With DFT (r2SCAN), we obtain for hexagonal ScHfN (P-6m2, No. 187) (remark: without LO-TO splitting) a maximum zone-center phonon frequency (no LO-TO splitting) of 563 cm-1. With r²SCAN-L, we obtain for cubic BaFeO3 (+2.4% biaxial strain in the (111) plane, other dimensions held) a near-Fermi-level density of states (DOS, window half-width ≈ 0.2 eV) of 0.225 states/eV per atom, a spin polarisation near the Fermi level of 4.01 %, a maximum atom-resolved spin moment of 3.140 μ_B, a strain energy of 13.85 meV/atom and a mean in-plane stress (negative in compression) of 7.572 GPa. Calculations on TlNbO3 (P4mm) with DFT (r2SCAN) yield a computed energy band gap of 1.89 eV. With DFT (r2SCAN), we obtain for rhombohedral perovskite potassium niobate (+2% biaxial strain in the (11-20) plane) (remark: without LO-TO splitting) a maximum zone-center phonon frequency (no LO-TO splitting) of 615 cm-1. When unstrained KNbO3 (R3m) is measured, the highest zone-centre phonon is 600 cm⁻¹ (A1(TO) frequency). With DFT (PBEsol), we obtain for MgZrF6 (Fm-3m) a Hill shear modulus of 36.98 GPa, an aggregate Young's modulus Y (VRH) of 95.67 GPa, a C11 of 190.2 GPa, a C12 of 20.75 GPa and a C44 of 19.61 GPa. With hybrid DFT (HSE06), we obtain for GePbC3 (R-3m) a computed energy band gap of 0.00 eV. Calculations on L12 Pt3Cd with MACE-MPA-0 (machine-learned potential) yield a V/N of 16.5 Å^3/atom. With DFT (PBEsol), we obtain for InMg (P4/mmm) a V/N of 22.5 Å^3/atom. In experiments on it, the volume is 23.03 Å³/atom (diffraction). Calculations on tetragonal ordered Mg0.2Zn0.8Te (I-4, No. 82) with DFT (r2SCAN) yield a V/N of 29.6 Å^3/atom. With DFT (PBEsol), we obtain for Sn2Cd3Se2Te3 (R3m) (on the lattice of Sn2Ge3Se2Te3) a computed energy band gap of 0.00 eV. With PET-OMAD-S (machine-learned potential), we obtain for trigonal KGaAsH (P3m1, No. 156) a formation energy per atom of -0.40 eV atom⁻¹. With DFT (r2SCAN), we obtain for hexagonal Dy2Ni2Te (P-6m2, No. 187) a formation energy per atom of -0.84 eV atom⁻¹. Calculations on La3RuZn2 (P4/mmm) with DFT (LDA) yield a near-Fermi-level density of states (DOS, window half-width ≈ 0.2 eV) of 1.133 states/eV per atom. With r²SCAN+SOC, we obtain for tetragonal AuAg4 (I4/m, No. 87) (at 2.5 GPa) a computed energy band gap of 0.00 eV. Calculations on rhombohedral CuCrSe2 (copper chromium diselenide) (R3m, No. 160) (at 15 GPa) with v2-sregTM yield a total magnetic moment per atom of 0.74 Bohr magnetons per atom. With DFT (PBEsol), we obtain for orthorhombic W2IrCuAl2 (F222, No. 22) a ρ(300 K) of 32.1 μΩ·cm. Calculations on TiRh2Pd (P4/mmm) with r²SCAN-L yield a V/N of 14.4 Å^3/atom. Calculations on monoclinic Y3Zn2CdIn6 (C2/m, No. 12) (+2% uniaxial strain along [010], other dimensions held) with DFT (PBEsol) yield a computed energy band gap of 0.00 eV. With DFT (r2SCAN), we obtain for monoclinic La3P2 (C2/m, No. 12) a V/N of 32.4 Å^3/atom. With DFT (LDA), we obtain for tetragonal Nb3Au2 (I4/mmm, No. 139) (-2.4% biaxial strain in the (001) plane) a near-Fermi-level density of states (DOS, window half-width ≈ 0.2 eV) of 0.708 states/eV per atom, a strain energy of 19.01 meV/atom and a mean in-plane stress (negative in compression) of -7.279 GPa. With PBEsol+SOC, we obtain for monoclinic Co2PtNi2 (C2/m, No. 12) a near-Fermi-level density of states (DOS, window half-width ≈ 0.2 eV) of 1.184 states/eV per atom, a maximum atom-resolved spin moment of 1.698 μ_B and a maximum absolute local orbital moment of 0.084 μ_B. Calculations on Pb2Sn2SeTe3 (R3m) (-1% biaxial strain in the (0001) plane) with rev-vdW-DF2 yield a V/N of 31.7 Å^3/atom. With hybrid DFT (HSE06), we obtain for trigonal Zr3Pt2 (P-3m1, No. 164) a frequency of the lowest Γ-point optical mode (negative values denote imaginary frequencies) of 65.46 cm-1. With HSE06+D3, we obtain for trigonal HgB2C8N8 (P-3m1, No. 164) (-3% biaxial strain in the (0001) plane) a V/N of 16.1 Å^3/atom. With MACE-MPA-0 (machine-learned potential), we obtain for tetragonal FeCo4Ge3 (P4/mmm, No. 123) a Hill shear modulus of 49.35 GPa, an aggregate Young's modulus Y (VRH) of 135.8 GPa, a C11 of 209.0 GPa, a C12 of 168.0 GPa, a C13 of 156.1 GPa and a C33 of 272.9 GPa. Calculations on Pt2NiGe (Fmmm) with DFT (r2SCAN) (remark: doubtful) yield a total EPC strength λ of 0.118 and a mean free path of electrons at 300 K of 11.17 nm. Calculations on monoclinic NaTlZnS2 (C2/m, No. 12) with r²SCAN+SOC yield a formation energy per atom of -0.86 eV atom⁻¹. With DFT (PBEsol), we obtain for orthorhombic ordered PbSe0.25S0.5Te0.25 (Cmmm, No. 65) a ΘD (elastic) of 208.0 K. With DFT (r2SCAN), we obtain for HfZrO4 (Pmn21) a frequency of the lowest Γ-point optical mode (negative values denote imaginary frequencies) of 89.36 cm-1, an average ε∞ of 5.539 and a n_avg (long-wavelength limit, mean over directions) of 2.354. Calculations on trigonal Zr3S2Se4 (P-3m1, No. 164) (+2% biaxial strain in the (0001) plane) with rVV10 yield a computed direct band gap of 0.671 eV. With DFT (PBEsol), we obtain for hexagonal BaCdSn (P63mc, No. 186) a formation energy per atom of -0.59 eV atom⁻¹. With RS-DDH, we obtain for trigonal CsYS2O8 (P-3m1, No. 164) a computed direct band gap of 9.588 eV.